Calculated properties

We ran r2SCAN, Reuss's bound at 300 K on calcium palladium selenide (CaPd3Se4) (#223) and found that its r2SCAN Reuss-averaged bulk modulus at 300 K is 84.8 GPa.
We ran r2SCAN, Reuss's bound at 300 K on lanthanum scandium selenide (LaScSe3) (#62) and found that its r2SCAN Reuss-averaged bulk modulus at 300 K is 62.0 GPa.
We ran r2SCAN, Reuss's bound at 300 K on the Eu-Cu-Ag-In compound Eu2Cu3Ag6In8 (#166) and found that its r2SCAN Reuss-averaged bulk modulus at 300 K is 67.9 GPa.
When the Hf-Ti-Ta-Al compound Hf8Ti3Ta5Al12 (#183) is calculated with r2SCAN, Reuss's bound at 300 K, the r2SCAN Reuss-averaged bulk modulus at 300 K is 136.4 GPa.
We ran r2SCAN, Reuss's bound at 300 K on the Y-In compound YIn2 (#141) and found that its r2SCAN Reuss-averaged bulk modulus at 300 K is 55.9 GPa.
In the lab, CuZn (Pm-3m) shows a bulk modulus of 116.1 GPa (298 K, adiabatic, from single-crystal elastic constants, ultrasonic). When β-brass (CuZn) (Pm-3m) is calculated with r2SCAN, Reuss's bound at 300 K, the r2SCAN Reuss-averaged bulk modulus at 300 K is 124.4 GPa.
When the Fe-Co-Ir compound FeCo4Ir (#123) is calculated with r2SCAN, Reuss's bound at 300 K, the r2SCAN Reuss-averaged bulk modulus at 300 K is 207.3 GPa.
We ran r2SCAN, Reuss's bound at 300 K on lanthanum silver oxide (LaAgO2) (#166) and found that its r2SCAN Reuss-averaged bulk modulus at 300 K is 96.6 GPa.
As measured, CaMg2 (P63/mmc) has a bulk modulus of 31.5 GPa (single crystal, Hill average of measured single-crystal elastic constants). When the Ca-Mg compound CaMg2 (#227) is calculated with r2SCAN, Reuss's bound at 300 K, the r2SCAN Reuss-averaged bulk modulus at 300 K is 29.7 GPa.
When V6SiC3 (#11) is calculated with r2SCAN, Reuss's bound at 300 K, the r2SCAN Reuss-averaged bulk modulus at 300 K is 234.1 GPa.
We ran r2SCAN, Reuss's bound at 300 K on β-TaON (#14) and found that its r2SCAN Reuss-averaged bulk modulus at 300 K is 281.7 GPa.
When NbCu3 (Cmcm) is calculated with r2SCAN, Reuss's bound at 300 K, the r2SCAN Reuss-averaged bulk modulus at 300 K is 165.0 GPa.
When the Y-Mn-Ga compound Y4MnGa12 (#229) is calculated with r2SCAN, Reuss's bound at 300 K, the r2SCAN Reuss-averaged bulk modulus at 300 K is 74.7 GPa.
Experiment gives NbO2 (I41/a) a bulk modulus of 235 GPa. We ran r2SCAN, Reuss's bound at 300 K on NbO2 (P21/c) and found that its r2SCAN Reuss-averaged bulk modulus at 300 K is 221.6 GPa.
When YRhB2O6 (#148) is calculated with r2SCAN, Reuss's bound at 300 K, the r2SCAN Reuss-averaged bulk modulus at 300 K is 168.8 GPa.
We ran r2SCAN, Reuss's bound at 300 K on TbNbO4 (P2/c) and found that its r2SCAN Reuss-averaged bulk modulus at 300 K is 157.2 GPa.
When TaZrSiBO8 (#119) is calculated with r2SCAN, Reuss's bound at 300 K, the r2SCAN Reuss-averaged bulk modulus at 300 K is 249.9 GPa.
Experimentally, YBO3 (monoclinic pseudo-vaterite, C2/c) has a bulk modulus of 164 GPa (high-pressure powder XRD). When YBO3 (#167) is calculated with r2SCAN, Reuss's bound at 300 K, the r2SCAN Reuss-averaged bulk modulus at 300 K is 139.3 GPa.
We ran r2SCAN, Reuss's bound at 300 K on the V-Cr-Al compound VCrAl2 (#225) and found that its r2SCAN Reuss-averaged bulk modulus at 300 K is 108.5 GPa.
When Li3Cu2Zn4 (P-3m1) is calculated with r2SCAN, Reuss's bound at 300 K, the r2SCAN Reuss-averaged bulk modulus at 300 K is 65.6 GPa.
We ran r2SCAN, Reuss's bound at 300 K on Be2GeO4 (#82) and found that its r2SCAN Reuss-averaged bulk modulus at 300 K is 142.7 GPa.
When beryllium gallium oxide (BeGa2O4) (#62) is calculated with r2SCAN, Reuss's bound at 300 K, the r2SCAN Reuss-averaged bulk modulus at 300 K is 210.7 GPa.
When calcite-type TiBO3 is calculated with r2SCAN, Reuss's bound at 300 K, the r2SCAN Reuss-averaged bulk modulus at 300 K is 178.4 GPa.
We ran r2SCAN, Reuss's bound at 300 K on MnGeO4 (#13) and found that its r2SCAN Reuss-averaged bulk modulus at 300 K is 238.1 GPa.